NaCo₂AuO₄ (sodium cobalt gold oxide) (P6̄m2) (temperature: 300) was studied in Boltzmann equation in PET-MAD, on a structure that the potential relaxed and DFT didn't, where its mean lattice thermal conductivity at 300 K by the Boltzmann equation in a learned potential equals 41.13 W/(m K), its lattice thermal conductivity in its best direction at 300 K by the Boltzmann equation in a learned potential equals 58.64 W/(m K), its lattice thermal conductivity in its worst direction at 300 K by the Boltzmann equation in a learned potential equals 6.13 W/(m K), its ratio of the best direction's lattice thermal conductivity to the worst's at 300 K by the Boltzmann equation in a learned potential equals 9.56, its mean lattice thermal conductivity with one isotope of each element at 300 K by the Boltzmann equation in a learned potential equals 41.16 W/(m K) and its mean width of the phonons, as a share of their frequency, at 300 K by the Boltzmann equation in a learned potential equals 0.6 %.
Within r²SCAN, MoNi4 (I4/m) is found to have a volume of 11.3 Å³/atom. When it is measured, the volume is 11.66 Å³/atom (diffraction).
LiP (P3221) (gap: HSE06, wavelength: 589, thickness: 500) was studied in r2SCAN+D4 with independent particles and HSE06's gap, where absorption reaches 1 per μm (remark: by direct transitions alone, 0.56 eV above the indirect gap), where its photon energy at which absorption reaches 1 per μm equals 1.18 eV.
Within r²SCAN, SrCu₂GeS₄ (I222) is found to have an electron mass in the lightest direction of 0.38 mₑ, an electron mass in the heaviest direction of 0.60 mₑ, a density-of-states mass of the electrons of 0.45 mₑ, an electrons' distance to the next band at their edge of 1.74 eV, an electrons' least distance to the next band, among the states near their edge of 1.67 eV and a hole mass in the lightest direction of 0.39 mₑ.
Within HSE06, HgCdV₄O₁₂ (mercury cadmium vanadium oxide) (P1̄) is found to have a calculated band gap of 3.20 eV.
Within r2SCAN, from the optical spectrum, La₂TeI₂ (R3̄m) is found to have a plasma energy of the free electrons of 2.75 eV.
stibioclaudetite (SbAsO₃) (P2₁/c) was studied in r2SCAN+rVV10, where its density equals 5.12 g/cm³, its energy above competing phases equals -15 meV/atom and its cohesive energy equals 4.27 eV/atom.
Within linear response in PBEsol, ScAlSi (Cmcm) is found to have an electron-phonon coupling λ of 0.27.
Within r²SCAN, LiPbF3 (P4mm) is found to have an energy of formation of -2.79 eV/atom.
Within r²SCAN, La₂NI₂Cl (Ibam) is found to have a density of 5.25 g/cm³, an energy above competing phases of -30 meV/atom and a cohesive energy of 4.86 eV/atom.
Within r²SCAN, Ba₅O₄(O₂) (I4mm) is found to have an electronic permittivity of 3.80, a lowest optical vibration at Γ of 37 cm⁻¹, a highest vibration at Γ, with the longitudinal shift of 913 cm⁻¹ and a mean frequency of the polar vibrations of 128 cm⁻¹.
Within r²SCAN, CaTaN2 (P63/mmc) is found to have a least plasma energy over polarisations of 4.08 eV, a share of sunlight that a flat surface absorbs of 51 %, a transmittance of daylight through a film 200 nm thick of 1 % and a ratio of the second-greatest to the greatest of the three principal plasma energies of 1.
Li3NiNCl (Imm2) was studied in PBEsol, where its energy of formation equals -0.85 eV/atom.
Na₂CaPdBi₄ intermetallic (P4/nmm) was studied in r2SCAN+rVV10, where its density equals 7.99 g/cm³, its energy above competing phases equals 21 meV/atom, its cohesive energy equals 2.88 eV/atom and its states at Fermi level equals 0.44 per eV per atom.
Within r2SCAN+rVV10, ThPdPb intermetallic (P6̄2m) is found to have a density of 12.46 g/cm³, a cohesive energy of 5.33 eV/atom and a states at Fermi level of 0.517 per eV per atom.
Hg₂Mo₃Te₃ (mercury molybdenum telluride) (Cmcm) was studied in r2SCAN+rVV10, where its density equals 8.21 g/cm³, its cohesive energy equals 3.54 eV/atom and its states at Fermi level equals 0.311 per eV per atom.
CsAgZnTe2 (Cmme) was studied in r2SCAN+rVV10, where its energy of formation equals -0.66 eV/atom.
Within HSE06, AuOCl (P21/c) is found to have a calculated least direct gap of 1.67 eV.
Ca₂GaGeN₂ (P4mm) was studied in r2SCAN+rVV10, for the best-conducting or the mean polarisation, where its photon energy at which transitions between bands give an ε2 of 1 for the best-conducting or the mean polarisation equals 0.49 eV and its energy of the lowest plasmon for the best-conducting or the mean polarisation equals 12.85 eV.
AgHg2GaTe4 (Pm) was studied in HSE06+D3, where its volume equals 31.4 Å³/atom.
InGaTe₅ (indium gallium telluride) (I4̄) was studied in r2SCAN+rVV10, where its static permittivity equals 22.3.
Within PBE with independent particles and HSE06's gap, AgLaOTe (P4/nmm) (gap: HSE06, wavelength: 589, thickness: 500) is found to have an electronic permittivity by independent particles of 7.84.
NbGeSb (P4/nmm) was studied in linear response in PBEsol, where its electron-phonon coupling λ equals 0.14.
Within r²SCAN, Sr₂CdAs₂ (strontium cadmium arsenide) (Cmc2₁) is found to have an electron mass in the lightest direction of 0.13 mₑ, an electron mass in the heaviest direction of 0.17 mₑ, a density-of-states mass of the electrons of 0.14 mₑ, an electrons' distance to the next band at their edge of 0.96 eV, an electrons' least distance to the next band, among the states near their edge of 0.85 eV and a hole mass in the lightest direction of 0.22 mₑ.
Within r²SCAN, Cs₂Mo₃O₉(TeO₃) (P6₃) (remark: without LO-TO splitting) is found to have a top optical phonon of 944 cm-1.
Within r²SCAN, YNiIn intermetallic (P6̄2m) is found to have an energy of formation of -0.55 eV/atom.
Within r²SCAN, AuSnSb7 (P3m1) is found to have a density of 7.41 g/cm³, a cohesive energy of 2.71 eV/atom and a states at Fermi level of 0.367 per eV per atom.
NbCrGe (niobium chromium germanide) (P6̄2m) was studied in PBE, where its energy of formation equals -0.27 eV/atom.
Within r²SCAN, ZrNbGe (I4/mmm) is found to have a phonon-limited resistivity at 300 K along the best direction of 15.32 μΩ cm, a ratio of the highest to the lowest resistivity by direction of 1.82, a phonon-limited resistivity at 77 K by Ziman's formula in r2SCAN of 2.33 μΩ cm, a rise of the phonon-limited resistivity with temperature at 300 K in r2SCAN of 0.37 % per K, a Drude lifetime of the electrons at 300 K in r2SCAN of 13.5 fs and a plasma energy in r2SCAN of 4.49 eV.
Within r²SCAN, K₆CdTe₄ (potassium cadmium telluride) (P6₃mc) is found to have a least principal strain coefficient in a field along the polar axis of -12.9 pC/N, a largest coupling of a shear thickness vibration of 12.1 %, a largest transverse coefficient e31,f of a clamped film of 0.37 C/m² and a largest harvesting figure e31,f²/ε of 1.8 GPa.
Within r2SCAN+rVV10, SnS₂ (tin sulfide) (P3̄c1) is found to have a density of 4.15 g/cm³, an energy above competing phases of 14 meV/atom and a cohesive energy of 3.71 eV/atom. When SnS2 (P-3m1) is measured, the density is 4.5 g/cm³ (288 to 298 K) and the cohesive energy is 3.49 eV per atom (heats of formation).
Within PBE, Sc₃ReC₄ (scandium rhenium carbide) (Immm) is found to have a volume of 11.7 Å³/atom.